Calculated properties

rhombohedral HfMoCN in R3m by PW91 (remark: doubtful: it includes the strain energy of another functional's geometry) → formation energy from the elements -0.8 eV/atom
α-cesium lead triiodide in Pm-3m by SevenNet-l3i5 (machine-learned potential) → formation energy from the elements -1.1 eV/atom; vs measured: CsPbI3 (Pnma): formation enthalpy = -538.9 kJ/mol, or -1.117 eV/atom (solution calorimetry in DMSO)
trigonal ordered GaTe0.25Se0.75 in P3m1 by r2SCAN+rVV10 (remark: doubtful: it includes the strain energy of another functional's geometry) → formation energy from the elements -0.6 eV/atom
cubic ruthenium monosilicide in F-43m by PBE → formation energy from the elements 0.3 eV/atom; vs measured: RuSi (phase not stated): formation enthalpy = -67 kJ/mol (298 K)
cubic FeBiO3 in Pm-3m by r2SCAN → formation energy from the elements -1.2 eV/atom
hexagonal MoSb in P-6m2 by LDA → formation energy from the elements 0.3 eV/atom
tetragonal Mg2Co3Ni3C2 in P4mm by PET-OMat-S (machine-learned potential) → formation energy from the elements -0.1 eV/atom
trigonal In2GaP3 in P3m1 by PBE → formation energy from the elements -0.3 eV/atom
GeSi5N8 in R-3m by WC (remark: doubtful: it includes the strain energy of another functional's geometry) → formation energy from the elements -0.9 eV/atom
rhombohedral ordered Ga0.5Al0.5P0.5Sb0.5 in R3m by PBEsol → formation energy from the elements -0.2 eV/atom
Ta2WNbSe8 in P3m1 by LDA (remark: doubtful: it includes the strain energy of another functional's geometry) → formation energy from the elements -0.8 eV/atom
orthorhombic FeCo2Pd in Pmmm by PET-OMat-S (machine-learned potential) → formation energy from the elements 0.1 eV/atom
orthorhombic IrCu2Al in Cmmm by SevenNet-l3i5 (machine-learned potential) → formation energy from the elements -0.2 eV/atom
cubic LiRhCuBi in F-43m by PBE → formation energy from the elements -0.1 eV/atom
monoclinic ordered SnS1.5Se0.5 in Cm, Cm-type order, 38% pairs of dissimilar atoms by r2SCAN+rVV10 → formation energy from the elements -0.6 eV/atom
rhombohedral ScLuBiAlO6 in R3 by PBE → formation energy from the elements -2.7 eV/atom
monoclinic ordered Sn0.5Si0.5Se2 in C2 by PBEsol → formation energy from the elements -0.2 eV/atom
orthorhombic CdS2V2O10 in Fddd by PBE+U → formation energy from the elements -1.9 eV/atom
orthorhombic ordered Ta0.5Nb0.5Bi in Imm2 by PBE → formation energy from the elements 0.4 eV/atom
tetragonal ordered Ga0.8Al0.2P in I-4m2 by PET-MAD-S 1.6 (machine-learned potential) → formation energy from the elements -0.6 eV/atom
CdHgBe2Se4 in P3m1 by LAK (remark: doubtful: it includes the strain energy of another functional's geometry) → formation energy from the elements -0.5 eV/atom
orthorhombic BaMnGe2O7 in Cmcm by PBE+U → formation energy from the elements -2.2 eV/atom
trigonal Sb4Al2N3As3 in P3m1 by PBEsol → formation energy from the elements 0.2 eV/atom
trigonal Li2CaSnO4 in P-3m1 by SevenNet-l3i5 (machine-learned potential) (remark: doubtful: it includes the strain energy of another functional's geometry) → formation energy from the elements -1.9 eV/atom
orthorhombic ordered Ti0.5Zr0.5WSi2 in Pmm2 by SevenNet-l3i5 (machine-learned potential) → formation energy from the elements -0.3 eV/atom
monoclinic LiAuH2O2 in Pm by PBEsol → formation energy from the elements -0.8 eV/atom
tetragonal CdSnSe2 in P4mm by MACE-MPA-0 (machine-learned potential) (remark: doubtful: it includes the strain energy of another functional's geometry) → formation energy from the elements -0.3 eV/atom
tetragonal PdNi3Si8 in P4/mmm by MACE-MPA-0 (machine-learned potential) → formation energy from the elements -0.3 eV/atom
monoclinic MnVAs2Br2 in Pm by PBEsol → formation energy from the elements -0.3 eV/atom
tetragonal GeGaInTe4 in I-4m2 by MACE-MPA-0 (machine-learned potential) → formation energy from the elements -0.1 eV/atom
monoclinic ordered Ga0.5Al0.5N in Cm by LDA → formation energy from the elements -1.5 eV/atom
triclinic Li3NiIrO5 in P-1 by PBE+U → formation energy from the elements -1.7 eV/atom